Computed values

[HSE06 hybrid DFT] Pd3P2S8 [P-3m1]: computed band gap = 2.60 eV [measured: band gap 2.0 eV (trigonal layered kagome, single crystal, optical transmittance)]
[HSE06 hybrid DFT] SrCs2P6 [P6/m]: computed band gap = 1.19 eV
[r2SCAN meta-GGA] BaRh2Ge4S6 [Pbca]: enthalpy of formation = -0.88 eV/atom
[a calculation of effective masses (r²SCAN on HSE06's structure, without spin-orbit coupling)] ZnSiN2 [Pmc21]: effective hole mass mh* along the direction of smallest mass = 0.52 m₀, largest principal effective mass of holes = 14.5 m₀, energy separation to the next band at the valence band maximum = 0.24 eV, smallest r2SCAN-calculated vertical energy difference between the electron band and the next band near the CB edge = 1.98 eV, smallest energy separation to the next band among states near the valence band maximum = 0.07 eV
[r²SCAN+rVV10] Li2Ti2CO2 [R-3m]: theoretical density = 4.07 g/cc, decomposition energy ΔEd (compound minus competing phases) = 25 meV atom⁻¹, E_coh = 5.78 eV/atom, electronic density of states at the Fermi level N(EF) = 0.28 per eV per atom
[the Bethe-Salpeter equation (on r²SCAN's bands)] CsMgF3 [Pm-3m], gap: G0W0: S1 exciton binding energy (BSE) = 1.142 eV, first bright exciton energy above S1 = 0.000 meV, total oscillator strength f_tot of the first bright exciton = 15.85 per nm³, first bright exciton's oscillator strength in its most strongly absorbed polarisation = 15.8 per nm³, singlet–triplet energy gap ΔEST = 252.6 meV
[r2SCAN meta-GGA] PbLuLi [P63mc]: enthalpy of formation = -0.56 eV/atom
[r²SCAN, of the electrons alone, at long wavelengths] LiTbMo2O8 [I-4]: index of refraction (n) = 2.019, birefringence Δn = 0.010
[r²SCAN+rVV10] TaHfTe [P4/nmm]: transport spin polarization (negative if minority spins dominate) = 0.0 %, rms electron velocity at the Fermi level = 3.91 10⁵ m/s, minimum plasma frequency over all directions = 1.51 eV, ρλ figure of merit = 21.1 10⁻¹⁶ Ω m², ρ0λ along the optimal transport axis = 15.4 10⁻¹⁶ Ω m², ρλ along the worst axis = 84.9 10⁻¹⁶ Ω m²
[r²SCAN+rVV10] BiPbPd3 [P-6m2]: enthalpy of formation = -0.22 eV/atom
[a constant relaxation time in r²SCAN with spin-orbit coupling] TlTbLi2 [Fm-3m], temperature: 300, doping: 20: thermopower at 300 K for electron doping of 10²⁰ cm⁻³ within the constant scattering time approximation = -21 uV/K, thermopower at 300 K for hole doping of 10²⁰ cm⁻³ within the constant scattering time approximation = -20 uV/K
[HSE06 hybrid DFT] λ-Ta2O5 [Pbam]: computed band gap = 3.75 eV [measured: Ta2O5 (phase not stated): band gap 4.0 eV (approximate)]
[HSE06 hybrid DFT] defect chalcopyrite Al2HgSe4: cell volume per atom = 26.2 Å³ per atom [measured: volume 24.99 Å³/atom (diffraction)]
[DFT (PBEsol)] BiFrF6 [R-3]: pressure derivative of the average refractive index (dn/dP) = 62.32 10⁻³ per GPa, maximum stress-optic constant C = 22.59 per TPa, maximum acousto-optic figure of merit M2 for longitudinal waves = 80.9 10⁻¹⁵ s³/kg
[r2SCAN meta-GGA] Cu2NaS2 [R3m], wavelength: 633, thickness: 10: red–green coordinate a* = -7, b* component in CIE L*a*b* color space = 4, chroma C* = 8, solar absorptivity of a planar surface = 58 %, daylight transmittance at a film thickness of 10 nm = 85 %, hyperbolic window width ΔE = 0.86 eV
[HSE06 hybrid DFT] Tl2CaHfS4 [C2/c]: computed direct gap Eg^dir = 2.19 eV